First-principles data

compound	symmetry	system	method	result	expt.
USiO₅	P4/n, tetragonal	-	r2SCAN	mass per unit volume 5.94 g/cc; cohesive energy per atom 6.55 eV/atom	-
LaPd5	P6/mmm	-	PBE	mass per unit volume 9.84 g/cc; ΔE vs. competing phases -34 meV per atom; cohesive energy per atom 4.37 eV/atom; total density of states (TDOS) at EF 1.05 per eV per atom	-
Ba2MnWO6	R-3m	-	r2SCAN	calculated smallest valence-to-conduction band separation at the same k-point 0.86 eV	-
Tc₂FeB₂	P4/mbm, tetragonal	-	r2SCAN	net magnetic moment μ 0.00 μ_B/atom	-
NiMnF6	R-3	-	r2SCAN+U	shear elastic modulus 40 GPa; Young's modulus of elasticity 90 GPa	-
KAg3Cd(CN)6	C2	-	r2SCAN	average volume per atom 20.2 Å3/atom	-
LiMnNbTe4	I-4	-	r2SCAN	site magnetic moment (max.) 4.34 Bohr magnetons; saturation magnetisation μ_0M_s 0.00 T; energy by which FM order is favored over the best competing order -7 meV per magnetic atom	-
layered LiVO2	R-3m	-	r2SCAN+U	calculated smallest valence-to-conduction band separation at the same k-point 1.40 eV	-
pseudobrookite iron(III) titanate	-	compare: mixture	RPBE against the same mixture	RPBE formation energy with respect to the mixture of competing phases 23 meV per atom	-
GdAu₂	Cmcm, orthorhombic	-	r2SCAN	average volume per atom 21.8 Å3/atom	-
LiMnNiGe	F-43m, cubic	-	PBE	formation energy from the elements -0.24 eV/atom	-
ScTe	Cmcm	-	PBE	mass per unit volume 4.70 g/cc; ΔE vs. competing phases 66 meV per atom; cohesive energy per atom 4.38 eV/atom; total density of states (TDOS) at EF 0.87 per eV per atom	ScTe (hexagonal, P63/mmc): density = 5.65 g/cm³ (298 K)
EuCl₂·2H₂O	C2/c, monoclinic	-	r2SCAN+D3	formation energy from the elements -1.68 eV/atom	-
RbMn(OH)₄	P-1, triclinic	-	r2SCAN+U+rVV10	formation energy from the elements -1.44 eV/atom	-
TlWF₆	R-3, rhombohedral	-	r2SCAN+rVV10	net magnetic moment μ 0.12 μ_B/atom	-
Y3Cu3O8	Cm	-	r2SCAN	site magnetic moment (max.) 0.56 Bohr magnetons; saturation magnetisation μ_0M_s 0.00 T; modulus of the electron spin polarization P(EF) 100 %	-
RbAg₃Br₄	Pmn2₁, orthorhombic	-	r2SCAN	average volume per atom 33.5 Å3/atom	-
EuZrS₃	Pnma, orthorhombic	-	r2SCAN	shear elastic modulus 39 GPa; Young's modulus of elasticity 100 GPa	-
CrVO3	R32	-	r2SCAN+U	calculated smallest valence-to-conduction band separation at the same k-point 0.49 eV	-
LiAuF6	P63/m	-	r2SCAN	formation energy from the elements -1.61 eV/atom	-
Cs₅GdTeSe₃	Pmn2₁, orthorhombic	-	PBE	net magnetic moment μ 0.70 μ_B/atom	-
Cs2ThMo3O12	R3	-	r2SCAN	average volume per atom 18.8 Å3/atom	Cs2ThMo3O12 (Pnnm): volume = 19.08 Å³/atom (293 K, diffraction)
Lu2MgO4	Pbam	-	HSE06	average volume per atom 11.7 Å3/atom	-
Cs₂BiIO₆	Fm-3m, cubic	-	r2SCAN+rVV10	mass per unit volume 7.31 g/cc; cohesive energy per atom 3.41 eV/atom	-
Ni2In3Sn	Fmm2	-	r2SCAN	net magnetic moment μ 0.00 μ_B/atom	-
KCaMnO₄	Cmcm, orthorhombic	-	r2SCAN+U	average volume per atom 14.8 Å3/atom	-
iron(III) molybdate	Pm, monoclinic	-	r2SCAN+U	energy by which FM order is favored over the best competing order -4.4 meV per magnetic atom	-
Cs₂CaScI₆	P6₃/mmc, hexagonal	-	r2SCAN+rVV10	average volume per atom 42.8 Å3/atom	-
ilmenite-type MnVO₃	P-1, triclinic	-	r2SCAN	mass per unit volume 4.93 g/cc; ΔE vs. competing phases 4 meV per atom	-
MoPt₂Si₃	Pmc2₁, orthorhombic	-	PBE	average volume per atom 15.0 Å3/atom	volume = 14.57 Å³/atom (293 K, diffraction)
CeMn3Ru4O12	Im-3	-	r2SCAN+U	net magnetic moment μ 0.45 μ_B/atom	-
KTcTlH9	P3m1	-	r2SCAN	formation energy from the elements -0.06 eV/atom	-